Computed values

r2SCAN shifted to the HSE06 gap run on BeAl2S4 (space group I-4, #82) finished: static index of refraction (electronic only) = 2.19, electronic dielectric constant = 4.78, RI at 589 nm = 2.25, long-wavelength Δn = 0.001, optical anisotropy Δn (589 nm) = 0.002, Abbe number = 26
r2SCAN meta-GGA run on Cs2AlF5 (space group Pmn21) finished: volume = 19.2 Å³/atom; vs measured: volume 19.29 Å³/atom (295 K, diffraction)
r2SCAN+U run on CdNp2F11 (space group Ibam, #72) finished: F 2p orbital occupancy per atom = 5.5, normalized first moment of the occupied F 2p projected density of states about E_F = -4.02 eV
r2SCAN meta-GGA run on La3Mg4Ge4 (space group Immm, #71) finished: DOS at E_F = 0.29 per eV per atom
r2SCAN meta-GGA run on La2PdN2 (space group I4/mmm, #139) finished: volume = 17.9 Å³/atom
r2SCAN+rVV10 run on Sr2MgAs2 (space group Cmc2_1, #36) finished: K_0 = 44 GPa
r2SCAN meta-GGA run on LaRh2In5 (space group Immm, #71) finished: real part of the dielectric function at 633 nm = -3.4, optical dielectric constant (imaginary part, 633 nm) = 16
r2SCAN meta-GGA run on RbIn(PO4)(OH) (space group P4_32_12, #96) finished: ΔE_f = -2.12 eV/atom
r2SCAN+rVV10 run on C17H12ClNO2 (space group P-1, #2) finished: energy above hull (E_hull) = 235 meV per atom, cohesion energy = 5.31 eV/atom, D_calc = 1.55 g/cm^3
r2SCAN shifted to the HSE06 gap+SOC run on Fr2IBr (space group R-3m, #166) finished: optical absorption edge at 1 μm⁻¹ (direct transitions only) = 4.37 eV, theoretical absorption threshold measured from the band-gap energy = 0.09 eV, optical absorption edge at 10 μm⁻¹ (direct transitions only) = 5.36 eV, direct contribution to the absorption coefficient at 589 nm = 0.00 per μm, ideal PCE at 0.5 μm absorber thickness (direct transitions only) = 0.0 %
r2SCAN meta-GGA run on ThPa2O7 (space group R-3m, #166) finished: in-plane electron effective mass m*_ab = 5.3 m_e, electron effective mass along the c axis = 40 m_e
r2SCAN meta-GGA run on BaCu2Al3 (space group Cmcm, #63) finished: modulus of the copper nuclear quadrupole coupling e²Qq/h = 9.36 MHz, highest NQR transition frequency for Cu = 4.79 MHz